DFT results

With HSE06, we obtain for Mn2Bi (space group P4/nmm, no. 129) (remark: not the ground state) a calculated band gap of 0.0 eV.

Calculations on Au5Cu (space group P4/mmm, no. 123) with r²SCAN yield a calculated band gap of 0.0 eV.

Calculations on MgHg2Zn2S5 (space group R3m) with DSH yield a calculated band gap of 2.1 eV.

Calculations on MoNiAu2 (space group P4mm, no. 99) with PBEsol yield a calculated band gap of 0.0 eV.

Calculations on NaSnSb (space group R3m, no. 160) with HSE12s yield a calculated band gap of 0.2 eV.

With WC, we obtain for Mg2LuZn4 (space group I4/mmm, no. 139) a calculated band gap of 0.0 eV.

With HSE06, we obtain for Mo2Ti3Mn (space group R-3m, no. 166) a calculated band gap of 0.0 eV.

Calculations on V2MoN3 (space group R32, no. 155) (on the lattice of Ta2MoN3) with HSE12s yield a calculated band gap of 0.0 eV.

Calculations on lithium hexafluorohafnate (space group P-31m, no. 162) with QSGW yield a calculated band gap of 13.9 eV.

Calculations on Na2ScBO4 (space group I-4, no. 82) with HSE06 yield a calculated band gap of 5.7 eV.

Calculations on B2Al4Sb5As (space group P3m1, no. 156) with HSE06 yield a calculated band gap of 0.4 eV.

Calculations on CrFeCoPb (space group F-43m, no. 216) with HISS yield a calculated band gap of 0.0 eV.

Calculations on Y3ZnGa3Ge2 (space group P-62m, no. 189) with HSE06 yield a calculated band gap of 0.0 eV.

With HSE06, we obtain for AlGa3SiO8 (space group Cm, no. 8) a calculated band gap of 5.0 eV.

Calculations on W2MoS4Se2 (space group P-6m2) with rVV10 yield a calculated band gap of 0.9 eV.

Calculations on Ti2MoAlN2 (space group Imm2, no. 44) (at 16 GPa) with r²SCAN+SOC yield a calculated band gap of 0.0 eV.

Calculations on MgGeAsP (space group I2_12_12_1, no. 24) with LDA yield a calculated band gap of 1.1 eV.

With PBEsol, we obtain for GaAl2B2N5 (space group R3m) (-2.25% biaxial strain in the (0001) plane, other dimensions held) a calculated band gap of 2.2 eV.

With HISS, we obtain for MnFe2Co (space group R-3m, no. 166) a calculated band gap of 0.0 eV.

Calculations on SbAsTe3 (space group C2/m, no. 12) with LDA yield a calculated band gap of 0.0 eV.

Calculations on Bi2ScInO (space group P4/mmm, no. 123) with optB88-vdW yield a calculated band gap of 0.0 eV.

With PBEsol, we obtain for C40 VSi2 (space group P6222) (+2% biaxial strain in the (11-20) plane) a calculated band gap of 0.0 eV. In experiments on unstrained VSi2 (P6222), the band gap is 0 eV (a metal, no gap).

Calculations on WV2S5Te (space group Cm) with r²SCAN yield a calculated band gap of 0.0 eV.

With r²SCAN, we obtain for Sb2Ga2Al3As7 (space group R3m, no. 160) a calculated band gap of 0.0 eV.

Calculations on Mg2ZnSSe2 (space group P3m1, no. 156) (on the lattice of Cd2ZnSSe2) with M06-SX yield a calculated band gap of 2.9 eV.

Calculations on Ba2Cu2STeSe (space group Cm, no. 8) (+2% biaxial strain in the (001) plane) with r²SCAN+D3(BJ)-ATM yield a calculated band gap of 1.1 eV.

Calculations on MnAgF6 (space group R-3, no. 148) (on the lattice of ReAgF6) with r²SCAN yield a calculated band gap of 0.0 eV.

With M06, we obtain for fergusonite LaNbO4 (space group C2/c) a calculated band gap of 6.1 eV. Measurements on it find a band gap of 4.35 eV (monoclinic fergusonite, powder, UV-vis diffuse reflectance).

Calculations on VW2N3 (space group P-62c, no. 190) with SCAN+rVV10 yield a calculated band gap of 0.0 eV.

Calculations on alpha-germanium telluride (space group R3m, no. 160) with HSE06 yield a calculated band gap of 0.8 eV. As measured, GeTe (R3m) has an optical gap of 0.5 eV.

With PBEsol, we obtain for Rb2NaNbSe4 (space group I-42m) a calculated band gap of 1.6 eV.

With sX-LDA, we obtain for 2H-tin disulfide (space group P-3m1, no. 164) (+1.5% shear strain between [0001] and [11-20]) a calculated band gap of 1.9 eV. In experiments on unstrained SnS2 (P-3m1), the optical gap is 2.29 eV (300 K, piezoreflectance).